Computed values

compound, space group, case, functional, remark, result, measured
Hg7Se6Te, R3m, -, MACE-MPA-0 (machine-learned potential), -, GH 13.69 GPa; Hill Young's modulus EH 36.81 GPa; elastic modulus C11 63.40 GPa; elastic modulus C12 30.27 GPa; elastic modulus C13 25.22 GPa; elastic modulus C33 66.20 GPa, -
Ni5AuSn6, R-3, -0.75% biaxial strain in the (0001) plane, DFT (r2SCAN), without LO-TO splitting, highest optical phonon frequency at Γ 250 1/cm, -
Te, P3121, -, DFT-PBEsol, -, volume 32.0 Å³/atom, volume 33.99 Å³/atom (diffraction)
CaSi2, P4332, -, hybrid DFT (HSE06), -, E_f -0.32 eV per atom, CaSi2 (R-3m): formation enthalpy -151.04 kJ/mol
AgInSO5, C2/c, -, DFT-PBEsol, -, E_f -1.21 eV per atom, -
ordered MgMnSi0.75Ge0.25, I4mm, "+1.5% uniaxial strain along [110], other dimensions held", PBEsol+DMFT, not the ground state; doubtful: the result may owe much to the strain of another method's geometry, maximum dynamically screened moment of a d shell in the paramagnetic state 2.343 μB; highest instantaneous on-site magnetic moment of the d electrons 2.846 μB, -
Ti3Si, Pm-3m, -, hybrid DFT (HSE06), doubtful, mean Fermi velocity ⟨vF⟩ 2.949 10⁵ m/s, -
Ga5P2As3, I-4m2, -, PET-OMat-S (machine-learned potential), -, volume 22.6 Å³/atom, -
TiMoS3Te, P3m1, -, rVV10, -, computed band gap 0.00 eV, -
Y2CoGe, Amm2, -, PET-OMat-S (machine-learned potential), -, wavenumber of the lowest-lying optical phonon at the Brillouin zone centre (negative if imaginary) 111.1 1/cm, -
CsKFeGeTe4, I222, -, DFT (r2SCAN), -, highest Gamma-point phonon wavenumber of the calculated cell 248.8 1/cm; highest spin magnetic moment among all atomic sites 3.523 μB; formation energy referenced to the I-42m phases of K2FeGeTe4 and Cs2FeGeTe4 11.03 meV per atom, -
AlPtCu4, F-43m, -, hybrid DFT (HSE06), -, computed band gap 0.00 eV, -
CuAl, Amm2, -, DFT-PBEsol, -, volume 14.5 Å³/atom, CuAl (C2/m): volume 14.03 Å³/atom (diffraction)
ZnO, -, -1.5% biaxial strain in the (10-10) plane, DFT (r2SCAN), -, wavenumber of the lowest-lying optical phonon at the Brillouin zone centre (negative if imaginary) 89.41 1/cm; direction-averaged lattice contribution to the thermal conductivity at 300 K 48.28 W/m·K; phonon thermal conductivity perpendicular to the c-axis at 300 K 46.10 W/m·K; c-axis lattice thermal conductivity at 300 K 52.64 W/m·K; average lattice thermal conductivity of the isotopically pure crystal at 300 K 53.71 W/m·K, "unstrained ZnO (P63mc): thermal conductivity 60 W/(m K) (ceramic, 298 K, 0.5% porosity), thermal conductivity 54 W/(m K) (single crystal, along c, 300 K); unstrained ZnO (wurtzite, P63mc): thermal conductivity 60 W/(m K) (in the basal plane)"
Na2ZnSnSe2S2, C2, -, PET-OMat-S (machine-learned potential), -, vt (polycrystal) 1.651 km s⁻¹; θD from the mean sound velocity 183.6 K, -
CSi3, Pmn21, -, DFT (LDA), -, density of electronic states g(E) within roughly 0.2 eV on either side of the Fermi level 0.101 states/eV per atom, -
Co2HfSi2, I4/mmm, +3% biaxial strain in the (100) plane, DFT-PBEsol, -, electron-phonon coupling constant λ 0.232; electron mean free path λ (300 K) 9.248 nm, -
TaPdCu, P-6m2, -, r2SCAN+rVV10, -, "density of electronic states g(E) within roughly 0.2 eV on either side of the Fermi level 0.675 states/eV per atom; mean Fermi velocity ⟨vF⟩ 4.877 10⁵ m/s; Drude plasma energy ħω_p averaged over directions 6.031 eV; unscreened plasma energy in the basal plane 5.559 eV; ħω_p,c 6.878 eV; mean ρ0 × λ over crystal directions 7.998 10⁻¹⁶ Ω m²", -
Y2Sb, P4/nmm, -, SevenNet-l3i5 (machine-learned potential), -, volume 28.4 Å³/atom, -
CdMg5S4Te2, P3m1, -, DFT-PBEsol, doubtful, "⟨ε∞⟩ 5.109; n_avg (long-wavelength limit, mean over directions) 2.260", -
YNbO4, Cmc21, -, DFT-PBEsol, -, bulk modulus 105 GPa, -
KAlGeO4, I-4, -, DFT-PBEsol, -, bulk modulus 51 GPa, -
Sr2Ca2SbBiO, I4mm, -1% uniaxial strain along [001], DFT-PBEsol, -, volume 27.2 Å³/atom, -
SnS, I41md, -, BLYP, -, volume 28.6 Å³/atom, SnS (Pnma): volume 24.31 Å³/atom (diffraction)